Task: estimate the HSE06 result for SnNi$_{4}$SiO$_{8}$ (space group F-43m) (at a pressure of 8 GPa).
Answer: lattice constant a 8.203 Å, crystal density 6.132 g/cc, average nearest-neighbor distance 1.844 Å, shortest Ni–neighbor distance in the first coordination shell 1.985 Å, longest Ni bond length in the first coordination shell 2.110 Å and change in cell volume -3.723 %

Task: estimate the HSE06 result for yttrium sesquiselenide (space group C2/m).
Answer: lattice constant a 7.095 Å, lattice constant b 12.27 Å, c-axis length 7.039 Å, crystal density 4.768 g/cc, average nearest-neighbor distance 2.840 Å and lattice parameter β (conventional cell) 109.5 degrees
When Y2Se3 (Fddd) is measured, the density is 5.13 g/cm³.

Task: estimate the r2SCAN result for GaNiTa (space group I4mm).
Answer: lattice constant a 2.857 Å, c-axis length 10.25 Å, crystal density 12.28 g/cc and average nearest-neighbor distance 2.537 Å

Q: What does HSE06 give for ZnMg$_{5}$Te$_{6}$ (space group P-31m) (+2% [0001] uniaxial strain)?
A: The lattice constant a is 7.214 Å, the c-axis length is 6.925 Å, the crystal density is 5.069 g/cc, the average nearest-neighbor distance is 2.946 Å, the shortest Zn–neighbor distance in the first coordination shell is 2.929 Å and the longest Zn bond length in the first coordination shell is 2.929 Å.

Q: What does r2SCAN give for Cu$_{2}$ScY (space group P4/mmm)?
A: The lattice constant a is 3.351 Å, the c-axis length is 6.699 Å, the crystal density is 5.759 g/cc and the average nearest-neighbor distance is 2.842 Å.

Q: What does HSE06 give for orthorhombic tridymite (silicon dioxide) (space group C222$_{1}$) (biaxially strained by -1% in the (001) plane)?
A: The lattice constant a is 4.980 Å, the lattice constant b is 8.769 Å, the c-axis length is 8.355 Å, the crystal density is 2.188 g/cc, the average nearest-neighbor distance is 1.605 Å and the shortest O–neighbor distance in the first coordination shell is 1.601 Å.
In the lab, SiO2 (C2221) shows a = 5.034, b = 8.755, c = 8.212 Å (diffraction, on the paper's own axes). In the lab, unstrained SiO2 (α-tridymite, C2221) shows a density of 2.26 g/cm³.

Q: What does r2SCAN give for Pb3O4 (space group Pbam)?
A: The lattice constant a is 6.953 Å, the lattice constant b is 9.947 Å, the c-axis length is 3.449 Å, the crystal density is 9.544 g/cc and the average nearest-neighbor distance is 2.227 Å.
When Pb3O4 (minium, P42/mbc) is measured, the density is 9.07 g/cm³ (298 K).

Q: What does r2SCAN give for AuTi$_{2}$ (space group I4/mmm)?
A: The lattice constant a is 3.013 Å, the c-axis length is 11.22 Å, the crystal density is 9.541 g/cc and the average nearest-neighbor distance is 2.825 Å.

Q: What does r2SCAN give for GaTlMg$_{2}$Li$_{2}$O$_{6}$ (space group C2) (biaxially strained by +1.5% in the (001) plane)?
A: The lattice constant a is 5.323 Å, the lattice constant b is 9.265 Å, the c-axis length is 5.190 Å, the crystal density is 5.913 g/cc, the average nearest-neighbor distance is 2.065 Å and the shortest Li–neighbor distance in the first coordination shell is 2.087 Å.

Q: What does HSE06 give for TlAgSe (space group Pnma)?
A: The lattice constant a is 8.469 Å, the lattice constant b is 4.662 Å, the c-axis length is 7.622 Å, the crystal density is 8.634 g/cc, the average nearest-neighbor distance is 2.863 Å and the shortest Ag–neighbor distance in the first coordination shell is 2.681 Å.
Experiment gives it a = 7.476, b = 4.638, c = 8.69 Å (diffraction, on the paper's own axes) and a density of 8.93 g/cm³ (TiNiSi type, X-ray diffraction).

Task: estimate the r2SCAN result for Ru$_{3}$Zr$_{2}$Hf (space group P4/mmm).
Answer: lattice constant a 3.250 Å, c-axis length 9.752 Å, crystal density 10.71 g/cc and average nearest-neighbor distance 2.811 Å

Task: estimate the r2SCAN result for SnAg$_{4}$Sb (space group P4/mmm) (biaxially strained by +1.5% in the (110) plane).
Answer: lattice constant a 3.772 Å, c-axis length 8.672 Å, crystal density 9.050 g/cc, average nearest-neighbor distance 2.878 Å, shortest Sn–neighbor distance in the first coordination shell 2.866 Å and longest Sn bond length in the first coordination shell 3.075 Å